MACE-MPA-0 (machine-learned potential) predicts that LaTiSc2O6 (I-42m) (remark: without LO-TO splitting) has a top optical phonon of 798 cm-1.
PBE+D3(BJ) predicts that ordered GaTe0.5Se0.5 (P3m1) (-0.8% (0001) biaxial strain) (remark: without LO-TO splitting) has a top optical phonon of 297 cm-1.
DFT (PBEsol) gives TiAl (titanium monoaluminide) (P-6m2) (pressurized to 8 GPa) (remark: without LO-TO splitting) a top optical phonon of 377 cm-1.
PET-OMat-S (machine-learned potential) predicts that cubic Laves phase ScAl2 (+4.5% (001) biaxial strain) (remark: without LO-TO splitting) has a top optical phonon of 414 cm-1.
GFN1-xTB (tight binding) gives B3SbN2As2 (P3m1) (remark: without LO-TO splitting) a top optical phonon of 930 cm-1.
PET-OMat-S (machine-learned potential) gives ScInN2 (R-3m) (remark: without LO-TO splitting) a top optical phonon of 545 cm-1.
SevenNet-l3i5 (machine-learned potential) gives ordered HgSe0.4Te0.6 (R3m) (+2% (001) biaxial strain) (remark: without LO-TO splitting) a top optical phonon of 147 cm-1.
SevenNet-l3i5 (machine-learned potential) predicts that TiTaNb3Ru5 (Pm) (remark: without LO-TO splitting) has a top optical phonon of 218 cm-1.
DFT (PBE) gives PtCuIn (F-43m) (remark: without LO-TO splitting) a top optical phonon of 215 cm-1.
Stillinger-Weber (force field) predicts that Cd3SSeTe (P3m1) (remark: without LO-TO splitting) has a top optical phonon of 350 cm-1.
PET-OMAD-S (machine-learned potential) predicts that Sc3In2N5 (C2/m) (remark: without LO-TO splitting) has a top optical phonon of 579 cm-1.
DFT (PBE) predicts that ordered Mg2Si0.5Ge0.5 (R-3m) (+1.6% (0001) biaxial strain) (remark: without LO-TO splitting) has a top optical phonon of 280 cm-1.
DFT-LDA predicts that HfPtSi (F-43m) (remark: without LO-TO splitting) has a top optical phonon of 267 cm-1.
MACE-MPA-0 (machine-learned potential) gives AgPd2AuIn2 (P3m1) (remark: without LO-TO splitting) a top optical phonon of 146 cm-1.
MS2 gives TaP (tantalum monophosphide) (Fm-3m) (remark: without LO-TO splitting) a top optical phonon of 274 cm-1. In the lab, TaP (I41md) shows a highest zone-centre phonon of 411 cm⁻¹ (single crystal, Raman at room temperature).
DFT-LDA predicts that CuI (copper monoiodide) (P4/nmm) (-2% [110] uniaxial strain) (remark: without LO-TO splitting) has a top optical phonon of 183 cm-1. Experiment gives unstrained CuI (F-43m) a highest zone-centre phonon of 126 cm⁻¹ (300 K, inelastic neutron scattering).